Sn(NH2)2F2 (C2/m): theory against experiment

Volume. Calculations give 9.501 Å³/atom with SevenNet-l3i5+D3(BJ) (machine-learned potential), 9.577 Å³/atom with rVV10, 9.19 Å³/atom with r2SCAN+rVV10, 9.151 Å³/atom with r2SCAN+D3(BJ), 9.468 Å³/atom with rev-vdW-DF2, 8.693 Å³/atom with LDA, 9.26 Å³/atom with HSE06+D3, 9.265 Å³/atom with HSE06+D3(BJ) and 9.638 Å³/atom with MACE-MPA-0+D3(BJ) (machine-learned potential). In the lab it is 9.46 Å³/atom (293 K, diffraction).